DFT results

Crystal; Symmetry; Functional; Theoretical band gap E_g [eV]; measured
monoclinic Ti4K2O9; C2/m; HSE06; 4.81; band gap = 3.54 eV (optical absorption edge)